{"formula": "rutile-type calcium bromide", "xc": "r²SCAN", "volume [Å³ per atom]": 33.8, "experimental value": "CaBr2 (Pnnm): volume 32.74 Å³/atom (diffraction)"}
{"formula": "BaSrTi2O6 (BST50)", "sg": "P4mm", "case": "+1% isotropic strain within the (110) plane", "xc": "PET-OMAD-S (machine-learned potential)", "volume [Å³ per atom]": 12.4}
{"formula": "ZrTi3O8", "sg": "Cm", "case": "+3% isotropic strain within the (010) plane", "xc": "SevenNet-0+D3(BJ) (machine-learned potential)", "volume [Å³ per atom]": 12.8}
{"formula": "TiWAl", "sg": "Fmm2", "case": "-2.4% [010] uniaxial strain, lateral dimensions fixed", "xc": "LAK", "density of states within about 0.2 eV of the Fermi level [states/eV per atom]": 0.746}